DFT results

optB88-vdW gives Si7C [Pm] a volume per atom of 18 Å3/atom.

AFQMC predicts that MgS [F-43m, no. 216] has a volume per atom of 23 Å3/atom. When MgS (Fm-3m) is measured, the volume is 17.61 Å³/atom (diffraction).

DFT-HSE06 predicts that In3LaPt [I4mm, no. 107] (remark: without LO-TO splitting) has a top zone-centre optical mode of 192 cm-1.

DFT-PBEsol predicts that AgNO3 [R-3c, no. 167] has an electronic density of states near the Fermi level (within about 0.2 eV) of 1.057 states/eV per atom.